{"compound": "orthorhombic BiISe", "space_group": "Pnma", "system": "-0.8% uniaxial strain along [010]", "measured": "BiISe (Pnma): a = 8.697, b = 4.221, c = 10.574 Å (293 K, diffraction, on the paper's own axes); unstrained BiISe (Pnma): density 7.16 g/cm³ (298 K, X-ray)", "method": "PBE+D3(BJ)", "lattice constant a [Å]": 8.664, "lattice constant b [Å]": 4.175, "lattice constant c [Å]": 10.56, "density [g/cm³]": 7.215, "mean distance to the nearest neighbour [Å]": 2.920, "shortest distance from Bi to its first shell of neighbours [Å]": 2.756}
{"compound": "yuanjiangite (AuSn)", "measured": "a = 4.322, c = 5.523 Å (hP4), density 11.74 g/cm³ (δ, NiAs type)", "method": "PBEsol", "lattice constant a [Å]": 4.330, "lattice constant c [Å]": 5.552, "density [g/cm³]": 11.63, "mean distance to the nearest neighbour [Å]": 2.818}